Mg8RhTi31N40 (P4/m) by r2SCAN meta-GGA -> shear modulus 196 GPa, Young's modulus E 473 GPa
Sc2TaC2Br (P-6m2) by r2SCAN meta-GGA -> shear modulus 93 GPa, Young's modulus E 228 GPa
NaZr3Nb6N6S6 (P-31m) by r2SCAN meta-GGA -> shear modulus 46 GPa, Young's modulus E 116 GPa
HfTa3 (Fm-3m) by r²SCAN+rVV10 -> shear modulus 47 GPa, Young's modulus E 130 GPa
CsTa4Ni20Cu4Te4 (P4/mmm) by r²SCAN+rVV10 -> shear modulus 38 GPa, Young's modulus E 94 GPa
MgScZrTi2N5 (R3m) by r2SCAN meta-GGA -> shear modulus 163 GPa, Young's modulus E 395 GPa
BiSbS3 (Pnma) by r²SCAN+rVV10 -> shear modulus 19 GPa, Young's modulus E 48 GPa
Cs2LiPO4 (Cmc21) by r2SCAN meta-GGA -> shear modulus 15 GPa, Young's modulus E 39 GPa
CdIn3O5F (I212121) by r²SCAN+rVV10 -> shear modulus 51 GPa, Young's modulus E 138 GPa
Na3SbO4 (P2/c) by DFT (PBEsol) -> shear modulus 46 GPa, Young's modulus E 114 GPa
Ca3Tm2Ge3O12 (Ia-3d) by r2SCAN meta-GGA -> shear modulus 59 GPa, Young's modulus E 152 GPa
TlCrS2 (R-3m) by r²SCAN+rVV10 -> shear modulus 35 GPa, Young's modulus E 90 GPa
Sr9Bi2Te6 (P-1) by r²SCAN+rVV10 -> shear modulus 19 GPa, Young's modulus E 47 GPa
ordered Sr0.5Ca0.5S (P4/mmm) by r²SCAN+rVV10 -> shear modulus 39 GPa, Young's modulus E 96 GPa
C16 copper dialuminide by r2SCAN meta-GGA -> shear modulus 44 GPa, Young's modulus E 116 GPa [measured: shear modulus = 41.4 GPa (4.2 K, ultrasonic pulse-echo), Young's modulus = 109.9 GPa (theta phase, 4.2 K, pulse-echo-overlap ultrasound)]
SrGeSF (R-3m) by r2SCAN meta-GGA -> shear modulus 28 GPa, Young's modulus E 72 GPa